cubic CrMn2Ni (Fm-3m), +3.6% biaxial strain in the (001) plane; DFT (LDA) (remark: doubtful); near-Fermi-level density of states (DOS, window half-width ≈ 0.2 eV): 1.512 states/eV per atom; average Fermi velocity: 1.875 10⁵ m/s; spin polarization P close to the Fermi level: -28.54 %; largest local magnetic moment (spin contribution): 1.784 μB; energy relative to the unstrained structure: 16.91 meV atom⁻¹; average in-plane normal stress (+ tensile, − compressive): 7.586 GPa
WCoGe (P63mc); DFT-PBEsol; ρ_0λ within the basal plane: 13.19 10⁻¹⁶ Ω m²; out-of-plane (c-axis) ρλ product: 9.670 10⁻¹⁶ Ω m²; polycrystalline Poisson's ratio ν (Hill average): 0.330; polycrystalline P-wave velocity: 5.043 km/s; polycrystalline transverse sound velocity: 2.540 km/s; θ_D from the mean sound velocity: 358.1 K
orthorhombic Ga2TaAsO8 (Cmmm), -3.6% biaxial strain in the (010) plane; DFT-PBEsol (remark: without LO-TO splitting); highest-frequency Γ mode without LO–TO splitting: 992 cm⁻¹
trigonal InGaSSe (P3m1); HSE06+D3(BJ); calculated energy band gap: 1.4 eV
chalcopyrite CdSiAs2; DFT-PBEsol; C44: 43.83 GPa; maximum zone-centre vibrational frequency of the computational cell: 381.4 cm⁻¹; polycrystalline Poisson's ratio ν (Hill average): 0.294; polycrystalline P-wave velocity: 4.667 km/s; polycrystalline transverse sound velocity: 2.522 km/s; θ_D from the mean sound velocity: 291.5 K
hexagonal WC (P-6m2); rev-vdW-DF2; mean atomic volume: 10 Å³/atom; vs measured: volume 10.38 Å³/atom (300 K, diffraction)
tetragonal SrPdP (I4_1md), -0.5% uniaxial strain along [100]; HSE12; mean atomic volume: 21 Å³/atom
monoclinic Pb2ZnO2I2 (C2/m), on the lattice of Pb2CdO2I2; rVV10; softest optical mode frequency at q = 0 (negative if unstable): 39.01 cm⁻¹
orthorhombic ZrSi4C2Ge3 (Imm2); HISS; mean atomic volume: 17 Å³/atom
cubic TiNi2 (Fd-3m); DFT-r2SCAN; ρ_calc: 7.479 g/cm3; mean distance to the closest neighbouring atom: 2.485 Å; lattice parameter a: 6.646 Å; average distance from the Ni site to its 6 nearest neighbors: 2.350 Å
monoclinic K5AuBr4 (C2/m); DFT-PBEsol; polycrystalline transverse sound velocity: 1.503 km/s; θ_D from the mean sound velocity: 151.8 K
orthorhombic MgSi2O5 (Cmcm); DFT-PBEsol; E_f: -2.7 eV per atom